Computed values

At the PET-OMAD-S (machine-learned potential) level, A15 Nb3Ga [Pm-3n] shows a mean atomic volume of 17 Å^3/atom. As measured, it has a volume of 17.21 Å³/atom (diffraction). According to Tersoff (force field), silicon dicarbide (SiC2) [P-3m1] (+1% biaxial strain parallel to (0001)) has an energy relative to the unstrained structure of 29.48 meV/atom and an average in-plane normal stress (+ tensile, − compressive) of 32.77 GPa. According to PET-OMAD-S (machine-learned potential), aluminum sulfide (Al2S3) [R-3c] has a mean atomic volume of 17 Å^3/atom. At the DFT-PBE level, Cs3KAg2Sb2 [Pm] shows a bulk elastic modulus of 14 GPa. At the PBE+D3(BJ) level, ZrTiBr3Cl3 [P31m] (+0.5% biaxial strain parallel to (0001)) (remark: doubtful: the cell may not be fully relaxed) shows a mean nearest-neighbour distance of 2.510 angstrom, a shortest bond length from Zr to its first coordination sphere of 2.512 angstrom and a largest Zr–ligand distance in the first coordination shell of 3.030 angstrom. According to DFT-PBEsol, TiGe [P6_3/mmc] has a mean atomic volume of 21 Å^3/atom. At the PET-OMat-S (machine-learned potential) level, PdNi3In2 [P-6m2] shows a bulk elastic modulus of 117 GPa. At the DFT-PBE level, lithium tantalate (LiTaO3) [Cmcm] shows a heat of formation of -2.5 eV atom⁻¹. In experiments on LiTaO3 (hexagonal, R3c), the formation enthalpy is -1419.2 kJ/mol (298 K).